Within r²SCAN, HfY2CaN4 (space group P2/m) is found to have a states at the Fermi level per eV per atom of its element (Ca 3d) of 0.002, a states at the Fermi level per eV per atom of its element (Y 4d) of 0.004, a states at the Fermi level per eV per atom of its element (Hf 5d) of 0.006 and a states at the Fermi level per eV per atom of its element (N 2p) of 0.012.
Y3Pt2Ga4 (space group C2/m) was studied in r²SCAN, where its formation energy equals -1.04 eV per atom.
Within r²SCAN, Mg8Rh2Cu (space group C2/m) is found to have a width of hyperbolic range of 0.00 eV and a mean interband ε2 from 800 to 2500 nm of 40.
Within r²SCAN+U, Ni2Mn3SbP6O24 (space group P1) is found to have an effective density of valence states at 300 K of 7.7e+19 per cm³, a distance to the next valence band of its spin of 0.27 eV and a distance to the valence top of the other spin of 0.36 eV.
Within r²SCAN, La4Co2Ni (space group I-42d) is found to have a formation energy of 0.00 eV per atom.
Within r²SCAN, BeBaH4 (space group P4_2/nmc) is found to have an energy above hull of 6 meV/atom, a cohesive energy of 3.05 eV/atom and a density of 3.24 g/cm³.
Within r²SCAN+U, cobalt ludwigite (Co3O5B) is found to have a volume of 9.2 Å³ per atom. Experiment gives it a volume of 9.47 Å³/atom (diffraction).
NiTi2O10P2 (space group P2_1/c) was studied in r²SCAN+U, where its electrons per atom (filled shells, O 2p) equals 5.0 and its band centre from the valence band top (filled shells, O 2p) equals -3.00 eV.
K3PuO4(OH)2·2H2O (space group P2_1/c) was studied in r²SCAN+U, where its site moments (Pu) equals 1.05 μB.
Within r²SCAN, Ni4ZnGa3 (space group P4/mmm) is found to have a reflectance (450 nm) of 41 %, a reflectance (550 nm) of 40 %, a reflectance (633 nm) of 47 % and a reflectance (650 nm) of 49 %.
Within r²SCAN, Al3Sr2Ge (space group Pmm2) is found to have an interband ε2 (0.5 eV) of 12, an interband ε2 (0.75 eV) of 9.8, an interband ε2 (1 eV) of 10, an interband ε2 (1.25 eV) of 7.9, an interband ε2 (1.5 eV) of 11 and an interband ε2 (2 eV) of 20.
NiEuGe (space group P2_1/c) was studied in r²SCAN, where its states at the Fermi level equals 0.57 per eV per atom.